{"formula": "I2MoP2W", "sg": "P-6m2", "xc": "r2SCAN", "average DOS within approximately ±0.2 eV of the Fermi level [states/eV per atom]": 0.683}
{"formula": "C3HfNbTa", "sg": "P-3m1", "case": "P-3m1 ordered phase, 0% dissimilar pairs", "xc": "PBEsol", "remark": "doubtful: it includes the strain energy of another functional's geometry", "heat of formation [eV/atom]": -0.8}
{"formula": "Cu3Pt2", "sg": "P-3m1", "xc": "AM05", "heat of formation [eV/atom]": 0.2}
{"formula": "Fe2MnNi3", "sg": "C2/m", "case": "ε_biax = -0.5% in the (100) plane", "xc": "MEAM (force field)", "strain energy per atom [meV per atom]": 0.450, "average in-plane normal stress (+ tensile, − compressive) [GPa]": -1.251}
{"formula": "CaO6PbZr2", "sg": "P4mm", "xc": "PBEsol", "mean atomic volume [Å^3/atom]": 14}
{"formula": "F3In", "sg": "Pm-3m", "xc": "PBEsol", "electron band mass [m_0]": 0.40}
{"formula": "alpha-Mg3Bi2", "sg": "P-3m1", "xc": "PBEsol", "length of lattice vector a [Å]": 4.656, "lattice parameter c [Å]": 7.327, "ρ [g/cm3]": 5.925, "mean nearest-neighbor separation [Å]": 2.955, "experimental value": "a = 4.675, c = 7.416 Å (La2O3 type, low-temperature alpha form), density 5.945 g/cm³ (298 K)"}
{"formula": "BrClK2", "sg": "R-3m", "case": "ε_biax = +1% in the (0001) plane", "xc": "PBEsol", "electron band mass [m_0]": 0.40}
{"formula": "BCIn", "sg": "P63/mmc", "xc": "PBE", "average DOS within approximately ±0.2 eV of the Fermi level [states/eV per atom]": 0.270}
{"formula": "BePbS2", "sg": "P-6m2", "xc": "rVV10", "heat of formation [eV/atom]": -0.6}
{"formula": "CdHg3SeTe3", "sg": "P4/mmm", "xc": "PBEsol", "mean atomic volume [Å^3/atom]": 26}
{"formula": "Pb2ZrTiO6", "sg": "Amm2", "case": "+1.5% biaxial strain in the (001) plane", "xc": "PBE", "hole conductivity effective mass (directional harmonic mean) [m_0]": 0.589}
{"formula": "Cd2HgTe3", "sg": "I-4m2", "case": "ε_biax = -2.4% in the (001) plane", "xc": "WC", "softest optical mode frequency at q = 0 (negative if unstable) [1/cm]": 25.29}
{"formula": "BCa3FeSi2", "sg": "C2/m", "xc": "PBE", "largest local magnetic moment (spin contribution) [μ_B]": 1.480}
{"formula": "BiO4Sb", "sg": "P21/c", "case": "ε_biax = -1.5% in the (001) plane", "xc": "SevenNet-l3i5+D3(BJ) (machine-learned potential)", "mean atomic volume [Å^3/atom]": 15, "experimental value": "unstrained BiO4Sb (C2/c): volume 12.86 Å³/atom (293 K, diffraction)"}
{"formula": "GaS3Sc", "sg": "P3m1", "xc": "HSEsol", "calculated E_gap [eV]": 2.3}
{"formula": "InO7ScSi2", "sg": "C2", "xc": "PBEsol", "mean atomic volume [Å^3/atom]": 12}
{"formula": "AlN2Y", "sg": "P3m1", "case": "ε_biax = -2.4% in the (0001) plane", "xc": "HSE06", "calculated E_gap [eV]": 3.1}
{"formula": "hcp Pd", "sg": "P63/mmc", "xc": "PBEsol", "average DOS within approximately ±0.2 eV of the Fermi level [states/eV per atom]": 2.308, "average electron speed at the Fermi level [10⁵ m/s]": 2.536, "Voigt–Reuss–Hill shear modulus [GPa]": 44.42, "E_VRH [GPa]": 124.2, "single-crystal elastic constant C11 [GPa]": 278.5, "single-crystal elastic constant C12 [GPa]": 190.3, "experimental value": "Pd (Fm-3m): shear modulus 44.1 GPa (polycrystal, 293 K), Young's modulus 121 GPa"}
{"formula": "GaInMg2O5", "sg": "P63/mmc", "xc": "LDA", "calculated direct gap Eg,dir [eV]": 1.869}
{"formula": "N8PbSi5", "sg": "R-3m", "case": "ε_biax = +4.5% in the (0001) plane", "xc": "HSE06@PBE", "calculated E_gap [eV]": 1.9}
{"formula": "FeMnNi5Pd", "sg": "P4/mmm", "case": "ε_biax = -0.8% in the (100) plane", "xc": "PBEsol", "total magnetic moment per atom [μB/atom]": 1.2}
{"formula": "Mn2O15Rh3Sr6", "sg": "R32", "xc": "r2SCAN", "largest local magnetic moment (spin contribution) [μ_B]": 2.760}
{"formula": "CuIn2", "sg": "Fm-3m", "case": "uniaxially strained by +1.6% along [001]", "xc": "PET-OMat-S (machine-learned potential)", "remark": "without LO-TO splitting", "top zone-centre optical mode [1/cm]": 141}
{"formula": "NaBiH6", "sg": "R-3", "case": "-1.5% biaxial strain in the (0001) plane", "xc": "PBE", "lattice parameter c [Å]": 15.12, "ρ [g/cm3]": 3.609, "mean nearest-neighbor separation [Å]": 1.961, "minimum distance from Bi to its nearest neighbors [Å]": 1.914, "first-shell Bi bond distance (max.) [Å]": 1.914}
{"formula": "BNi2", "sg": "I4/mcm", "xc": "PBE", "average DOS within approximately ±0.2 eV of the Fermi level [states/eV per atom]": 0.606}
{"formula": "AsBrZr", "case": "free-standing 2D crystal, +2.4% in-plane uniaxial strain perpendicular to the shortest lattice vector", "xc": "LDA", "mean nearest-neighbor separation [Å]": 2.657, "vertical distance between the top and bottom atoms [Å]": 3.188, "minimum distance from Zr to its nearest neighbors [Å]": 2.573, "first-shell Zr bond distance (max.) [Å]": 2.859, "in-plane lateral strain [%]": -0.452}
{"formula": "Hf2Se6Ta", "sg": "P-3m1", "xc": "optB88-vdW", "calculated E_gap [eV]": 0.0}
{"formula": "Li2O2Pt", "sg": "Immm", "xc": "MACE-MPA-0 (machine-learned potential)", "mean atomic volume [Å^3/atom]": 11}
{"formula": "NiAs2", "sg": "C2/c", "case": "+3% uniaxial strain along [001]", "xc": "PBE", "strain energy per atom [meV per atom]": 12.22, "uniaxial stress (+ tensile, − compressive) [GPa]": 7.000}
{"formula": "Co2RuSi6", "sg": "P-3m1", "case": "(11-20) in-plane biaxial strain of +2%, no out-of-plane cell relaxation", "xc": "r2SCAN", "calculated E_gap [eV]": 0.0}
{"formula": "SeSn", "case": "free-standing 2D crystal, in-plane εxx = εyy = +4.8%", "xc": "r2SCAN", "IP [eV]": 5.2}